compound; symmetry; case; measured; method; remark; result
MoO₃ (molybdenum trioxide); Pnna; point defect Cl_O (next to 1 Mo), 1 in 24; undoped MoO3 (orthorhombic alpha-MoO3, Pnma): band gap 3.2 eV; DFT-r2SCAN; -; "calculated max. energy gap near E_F 1.810 eV; calculated E_gap (HOMO-LUMO) 0.000 eV"
O5 Sr1 V2; P2₁/m; point defect Va_O× (next to 1 V), 32-atom cell; -; vdW-DF-cx; -; "calculated max. energy gap near E_F 0.215 eV; calculated E_gap (HOMO-LUMO) 0.215 eV"
K1 La2 O6 Ta1; R3; point defect Ba_K, 1 in 4; -; DD-r2SCANH; -; "calculated max. energy gap near E_F 3.964 eV; calculated E_gap (HOMO-LUMO) 1.822 eV; cell spin magnetic moment 1 Bohr magnetons; highest spin magnetic moment among all atomic sites 0.457 Bohr magnetons"
CdIn4P4S; R3m; Ge substituting for In (site 4 of 4), 1 in 16; -; DFT-HSE06; doubtful; "calculated max. energy gap near E_F 0.774 eV; cell spin magnetic moment 0.250 Bohr magnetons; highest spin magnetic moment among all atomic sites 0.037 Bohr magnetons"
Y₂GeO₅ (yttrium oxyorthogermanate); C2/c; point defect Cu_Ge, 1 in 4; -; DD-r2SCANH; doubtful; calculated max. energy gap near E_F 3.441 eV
Ag2 Rb2 Se1 Te1; P6̄m2; point defect Ag_Te×, 24-atom cell; -; r2SCAN0; doubtful; calculated max. energy gap near E_F 1.292 eV
Hf1 S1 Se3 Sn1; P3m1; point defect Cl_S (next to 3 Sn), 1 in 6; -; HSE06+D3(BJ); -; "calculated max. energy gap near E_F 0.619 eV; calculated E_gap (HOMO-LUMO) 0.000 eV"
Pb6 S2 Se3 Te1; P1̄; -; -; HSE12; -; "calculated max. energy gap near E_F 0.903 eV; calculated E_gap (HOMO-LUMO) 0.903 eV"
tetragonal yttrium niobate; I4₁/a; point defect Bi_Nb, 25% Bi; undoped YNbO4 (C2/c): band gap 4.1 eV; MGGAC; doubtful: the cells may differ in a second way, such as a distortion that only some of them made, so their differences needn't come from the stated change; "calculated max. energy gap near E_F 3.128 eV; calculated E_gap (HOMO-LUMO) 3.128 eV"
Cd2ZnS3; P63mc; Hg substituting for Zn, 1 in 6; -; r2SCAN50; -; "calculated max. energy gap near E_F 4.791 eV; calculated E_gap (HOMO-LUMO) 4.791 eV"
Lu1 O6 Ra2 Sb1; Fm3̄m; point defect v_O×, 30-atom cell; -; DFT-HSE06; -; "calculated max. energy gap near E_F 2.630 eV; calculated E_gap (HOMO-LUMO) 2.630 eV"
Rb₂TeO₄ (rubidium tellurate); I4/mmm; -; -; r2SCAN+rVV10; -; "calculated max. energy gap near E_F 1.898 eV; calculated E_gap (HOMO-LUMO) 1.898 eV"
NaC (sodium carbide); Immm; point defect Ba_Na, 1 in 16; -; DFT-r2SCAN; doubtful: the moment doesn't fit the electron count, so bands are partly filled on this k-mesh; "calculated max. energy gap near E_F 3.301 eV; calculated E_gap (HOMO-LUMO) 0.000 eV"
Be1 S2 Zn1; I4̄2d; -; -; DFT-HSE06; -; "calculated max. energy gap near E_F 4.164 eV; calculated E_gap (HOMO-LUMO) 4.164 eV"
Pt1 S8 Sn1 Zr2; P3̄m1; -; -; rev-vdW-DF2; -; "calculated max. energy gap near E_F 0.472 eV; calculated E_gap (HOMO-LUMO) 0.472 eV"
Tl₂MoO₄ (thallium molybdate); C2; -; -; HISS; -; "calculated max. energy gap near E_F 4.702 eV; calculated E_gap (HOMO-LUMO) 4.702 eV"